cubic Ca3GeAs [No. 221] by MS2 => heat of formation -0.49 eV/atom
Si3C2Ge [Cmc21] by DFT (PBE) => heat of formation 0.12 eV/atom
CrTiHfN3 [I4mm] by WC (remark: doubtful: it includes the strain energy of another functional's geometry) => heat of formation -1.41 eV/atom
hexagonal LaMg2 [No. 194] by DFT (PBEsol) => heat of formation -0.09 eV/atom
monoclinic In4Ga2P3As3 [No. 8] by revTPSS (remark: doubtful: it includes the strain energy of another functional's geometry) => heat of formation -0.20 eV/atom
hexagonal Na2S (disodium sulfide) [No. 194] by DFT-LDA => heat of formation -1.07 eV/atom [experimental value: Na2S (Fm-3m): formation enthalpy = -365 kJ/mol (298 K, thermochemical tables)]
tetragonal VPO5 (vanadium oxyphosphate) [No. 129] by DFT (PBEsol) => heat of formation -2.32 eV/atom [experimental value: VPO5 (phase not stated): formation enthalpy = -1658.5 kJ/mol, or -2.4556 eV/atom (298 K)]
tetragonal NiCoAl2 [No. 123] by vdW-DF-C09 (remark: doubtful: it includes the strain energy of another functional's geometry) => heat of formation -0.61 eV/atom